Calculated properties

| Crystal | Space group | Case | experiment | Method | Volume [Å³/atom] |
|---|---|---|---|---|---|
| Rb2PdF2IBr | Pm | - | - | SevenNet-0 (machine-learned potential) | 30.5 |
| NaAlSe2 | C2/c | (001) plane strained biaxially by +0.8% | - | HISS | 25.5 |
| Co4Ti3Mn | Im-3m | - | - | PBEsol | 12.3 |
| Sc2S | P-3m1 | - | - | revTPSS | 20.6 |
| Bi2As3P3S12 | Pm | - | - | rVV10 | 23.1 |
| InSbGeTe4 | R3m | (0001) plane strained biaxially by -1% | - | r2SCAN+rVV10 | 30.0 |
| CaSnSSe | Pmm2 | - | - | PBEsol | 24.6 |
| Ga3NAs2 | P3m1 | - | - | PBEsol | 18.7 |
| K2Cd2OSe2 | C2/m | (010) plane strained biaxially by +3% | - | PBEsol | 25.9 |
| hafnium germanate | Cmmm | (001) plane strained biaxially by +2% | unstrained HfGeO4 (I41/a): volume = 10.34 Å³/atom (diffraction) | rMS-RPBEl | 11.5 |
| SrCu2Te2 | P-3m1 | - | - | r²SCAN | 25.6 |
| YInCO | R-3m | - | - | SOGGA | 15.3 |
| ordered In0.5Ga0.5N | P3m1 | at p = 3 GPa | - | PBEsol | 13.1 |
| MgZn2O3 | I-4m2 | (001) plane strained biaxially by +1% | - | MS1 | 12.1 |
| ordered Sr0.5Ca0.5AuGa | P-3m1 | - | - | HISS | 23.3 |
| ordered Zn0.25Hg0.75Te | R3m | - | - | MACE-MPA-0 (machine-learned potential) | 35.2 |